Ge2SbGaTe5 [P3m1] (at 4 GPa) was studied in rev-vdW-DF2, where its V/N equals 26.2 Å³ per atom.
Within PBE+D3(BJ), delafossite AgInO2 [R-3m, rhombohedral] is found to have a V/N of 15.2 Å³ per atom. Measurements on it find a volume of 14.63 Å³/atom (diffraction).
Cs6Fe2O5 [C2/m, monoclinic] was studied in PBE+U, where its V/N equals 27.1 Å³ per atom.
ZnGeN2 [R3m] was studied in DFT (PBE), where its V/N equals 12.0 Å³ per atom. When ZnGeN2 (Pna21) is measured, the volume is 11.40 Å³/atom (diffraction).
ordered Ta0.75Nb0.25P [Pmm2, orthorhombic] was studied in DFT (PBE), where its V/N equals 16.0 Å³ per atom.
Within DFT (r2SCAN), SnGe2N4 [P2_1/m, monoclinic] (biaxially strained by -0.5% in the (100) plane) is found to have a V/N of 13.7 Å³ per atom.
Sn5SiGe6 [P3m1, trigonal] (biaxially strained by -2% in the (11-20) plane) was studied in MS2, where its V/N equals 26.6 Å³ per atom.
MoGeO4 [I-4m2, tetragonal] (P = 6 GPa) was studied in r2SCAN+rVV10, where its V/N equals 11.3 Å³ per atom.
BiSbSe4 [P-6m2] was studied in PET-MAD-S 1.6 (machine-learned potential), where its V/N equals 26.8 Å³ per atom.
Within DFT (PBEsol), Al5BN6 [R3, rhombohedral] (ε_[0001] = +2.4%, uniaxial) is found to have a V/N of 9.7 Å³ per atom.
Within DFT (r2SCAN), CuAu-ordered GaAs0.5Sb0.5 [P-4m2, tetragonal] (biaxially strained by -2.4% in the (001) plane) is found to have a V/N of 25.0 Å³ per atom.
Mn3AuZn4 [Cmmm, orthorhombic] was studied in WC, where its V/N equals 13.6 Å³ per atom.
Within PBE+D3, luzonite-type In0.25Ga0.75As is found to have a V/N of 24.6 Å³ per atom.
Within PW91, InGa2P2As [P3m1] is found to have a V/N of 23.6 Å³ per atom.
ordered CdS0.5Se0.5 [R-3m, rhombohedral] was studied in PBE+D3, where its V/N equals 21.7 Å³ per atom.
Within SevenNet-0 (machine-learned potential), Sn2CSi5 [P-42m, tetragonal] is found to have a V/N of 20.1 Å³ per atom.